DFT results

Within DFT (PBEsol), ZrPd₆In (No. 123) is found to have a D(E) averaged from about 0.2 eV below to about 0.2 eV above EF of 0.377 states/eV per atom, a shear modulus (VRH average) of 72.97 GPa, an aggregate Young's modulus Y (VRH) of 193.1 GPa, an elastic tensor component C11 of 247.1 GPa, an elastic tensor component C12 of 151.7 GPa and an elastic tensor component C13 of 148.9 GPa.
Within AM05, CaLi2Zn2 (I4/mmm) (on the lattice of CaCu2Zn2) is found to have a D(E) averaged from about 0.2 eV below to about 0.2 eV above EF of 0.555 states/eV per atom.
Within r2SCAN+SOC, TiMoSi (No. 69) is found to have a D(E) averaged from about 0.2 eV below to about 0.2 eV above EF of 0.784 states/eV per atom.
Within r2SCAN meta-GGA, L10 CoPt (No. 123) is found to have a D(E) averaged from about 0.2 eV below to about 0.2 eV above EF of 0.758 states/eV per atom, a mean Fermi speed of 4.587 10⁵ m/s, a spin polarization P close to the Fermi level of -61.65 % and a largest atomic spin magnetic moment of 2.184 μB. In the lab, it shows an ordered moment of 1.7 μB (for Co, on a powder).
Within DFT (PBEsol), In3Al2NAs4 (Imm2) (on the lattice of In3Al2NP4) is found to have a D(E) averaged from about 0.2 eV below to about 0.2 eV above EF of 0.029 states/eV per atom.
ZrHf₃C₄ (No. 65) was studied in r2SCAN meta-GGA, where its D(E) averaged from about 0.2 eV below to about 0.2 eV above EF equals 0.122 states/eV per atom.
Within AM05, Nb₄MoC₂N₃ (No. 187) is found to have a D(E) averaged from about 0.2 eV below to about 0.2 eV above EF of 0.343 states/eV per atom.
Pt₄Ag (No. 166) was studied in PBEsol+SOC, where its D(E) averaged from about 0.2 eV below to about 0.2 eV above EF equals 1.179 states/eV per atom.
YZn₂Si₂ (No. 12) was studied in r2SCAN meta-GGA, where its D(E) averaged from about 0.2 eV below to about 0.2 eV above EF equals 0.321 states/eV per atom, its unscreened plasma energy averaged over polarisation directions equals 5.843 eV and its bulk resistivity × MFP, directional mean equals 12.84 10⁻¹⁶ Ω m².
Within r2SCAN+rVV10, GeSbTe₃ (No. 11) (pressurized to 2 GPa) (remark: doubtful) is found to have a D(E) averaged from about 0.2 eV below to about 0.2 eV above EF of 0.516 states/eV per atom.
Ti2SnC (R3m) was studied in vdW-DF2, where its D(E) averaged from about 0.2 eV below to about 0.2 eV above EF equals 0.487 states/eV per atom and its mean Fermi speed equals 4.166 10⁵ m/s.
Within rev-vdW-DF2, Lu₂Zn₂Al₄SiGe (No. 38) (remark: doubtful: the cell isn't fully relaxed) is found to have a D(E) averaged from about 0.2 eV below to about 0.2 eV above EF of 0.470 states/eV per atom.
Within TASK, Y₃Ru₂Ni (No. 123) (-1% equibiaxial strain in (110)) (remark: doubtful) is found to have a D(E) averaged from about 0.2 eV below to about 0.2 eV above EF of 0.378 states/eV per atom.
Within SG4, SrLiIn4Pd2 (Immm) is found to have a D(E) averaged from about 0.2 eV below to about 0.2 eV above EF of 0.398 states/eV per atom.
Within HSE06 hybrid DFT, Ge₃S₂Se₂Te₂ (No. 156) is found to have a D(E) averaged from about 0.2 eV below to about 0.2 eV above EF of 0.445 states/eV per atom.
SrYGa (No. 139) was studied in BEEF-vdW, where its D(E) averaged from about 0.2 eV below to about 0.2 eV above EF equals 0.438 states/eV per atom.